Q: What does DFT (r2SCAN) give for CoIn5 [I4/mcm]?
A: The Co-site Vzz is -1.46 ×10²¹ V/m², the (Vxx − Vyy)/Vzz at the Co site is 0.00, the abs(CQ) for Co is 14.8 MHz and the frequency of the uppermost Co NQR line is 3.17 MHz.

Task: estimate the hybrid DFT (HSE06) result for Y6C3TeS2 [C2/m].
Answer: calculated direct band gap 0.42 eV, calculated electronic band gap Eg with SOC included 0.10 eV and calculated minimum direct band gap with spin-orbit coupling 0.38 eV

Task: estimate the r2SCAN+U result for Mn2K2Si3O9 [Pc, No. 7].
Answer: volume 14.1 A^3/atom

Task: estimate the DFT (r2SCAN) result for FePd7Cu4 [P-3m1].
Answer: volume 13.7 A^3/atom

Q: What does r2SCAN+rVV10 give for SnAu2BaSe3S [P1, No. 1]?
A: The valence-band separation Ev1 − Ev2 is 1.22 eV.

Task: estimate the r2SCAN+rVV10 result for Sr2CaP2 [Cmc21].
Answer: mean Bader basin volume V_Bader of Sr 21.8 Å3, mean Bader basin volume V_Bader of Ca 14.7 Å3 and mean Bader basin volume V_Bader of P 45.1 Å3

Task: estimate the DFT (r2SCAN) result for Ag2GeTeO6 [R3, No. 146].
Answer: bandgap pressure coefficient αP 3.8 meV/GPa, calculated band gap volume deformation potential -0.43 eV, calculated slope of the minimum direct gap vs. ln(V/V0) -0.46 eV and bulk modulus 113 GPa

Task: estimate the r2SCAN+rVV10 result for NpLiCl6 [R-3, No. 148].
Answer: in-plane (ab) electron effective mass 10 m_0 and electron effective mass along c 24 m_0

Task: estimate the r2SCAN+rVV10 result for MoVTa3Se10 [R3m, No. 160] (remark: metallic, and in good metals electrons carry most of the heat).
Answer: B/G ratio 1.62, compressional wave velocity 3.34 km/s, transverse sound velocity 1.94 km/s, Debye-averaged speed of sound 2.16 km/s, Debye temperature θD 231 K and minimum lattice thermal conductivity κ_min 0.52 W/mK

In the lab, MgSiP2 (I-42d) shows a band gap of 2.34 eV (chalcopyrite, UV-vis-NIR transmittance).
Q: What does GW (G0W0@r2SCAN) give for chalcopyrite magnesium silicon phosphide [I-42d, No. 122]?
A: The calculated direct band gap is 2.34 eV, the VBM quasiparticle weight Z is 0.76 and the Z_CBM is 0.80.

Q: What does DFT (r2SCAN) give for Sn8Ba2Sb [P-1, No. 2]?
A: The (ρλ)_max (worst transport axis) is 39.4 ×10⁻¹⁶ Ω m².

Q: What does DFT (r2SCAN) give for ScLiRbF5 [C2/c, No. 15]?
A: The ΔHf is -3.69 eV atom⁻¹.